Computed values

MoNbV2 (C2) | DFT (PBEsol) | volume: 15 Å³/atom
trilead tetraoxide (Pbam), +4.5% [010] uniaxial strain | r2SCAN+rVV10 | volume: 17 Å³/atom; vs measured: unstrained Pb3O4 (P42/mbc): volume 18.20 Å³/atom (293 K, diffraction)
AlBiInP (Pmc2_1) | PET-OMat-S (machine-learned potential) | volume: 29 Å³/atom
PdPtSr4 (C2/m) | r2SCAN meta-GGA | volume: 40 Å³/atom
Cd2MgTe4Zn (R3m) | DFT-LDA | volume: 31 Å³/atom
ZrMoNbN3 (P3m1) | DFT (PBEsol) | volume: 11 Å³/atom
Hf3N6Na2Zr (Cm) | DFT (PBEsol) | volume: 13 Å³/atom
Ag2Ba (P6/mmm) | HSEsol | volume: 29 Å³/atom; vs measured: Ag2Ba (Imma): volume 28.16 Å³/atom (diffraction)
Hf3N4Ti (I4/mmm) | DFT (PBEsol) | volume: 11 Å³/atom
Ba2MoO6Zn (Fm-3m) | DFT (PBEsol) | volume: 13 Å³/atom
chalcopyrite magnesium germanium diarsenide | r2SCAN meta-GGA | volume: 25 Å³/atom
AsHSr (P2_1/m), +0.8% isotropic strain within the (010) plane | LAK | volume: 23 Å³/atom
Al4PtSi (P4/mmm) | SCAN+rVV10 | volume: 17 Å³/atom
Mg3O5Sr2 (Immm), +1.6% [001] uniaxial strain | rVV10 | volume: 13 Å³/atom
ZnZr3 (P-6m2) | WC | volume: 21 Å³/atom
AlInMg4Pt2 (P-6m2) | DFT (PBEsol) | volume: 19 Å³/atom
BaCu4P2 (Cmmm) | r2SCAN+SOC | volume: 17 Å³/atom
MoPt8W (P4/m) | DFT (PBEsol) | volume: 15 Å³/atom
Mg4Te5Zn (I-4m2) | DFT (PBEsol) | volume: 32 Å³/atom
CuNi4Sc (F-43m) | SevenNet-0 (machine-learned potential) | volume: 13 Å³/atom
HfSiTi (P4/nmm) | DFT-LDA | volume: 16 Å³/atom
AlCoSi (P2_1/m) | DFT (PBEsol) | volume: 13 Å³/atom
InPd6Zr (P4/mmm) | DFT (PBEsol) | volume: 16 Å³/atom
Ge2Si3Sn3 (P3m1), at 1.5 gigapascals | DFT (PBEsol) | volume: 25 Å³/atom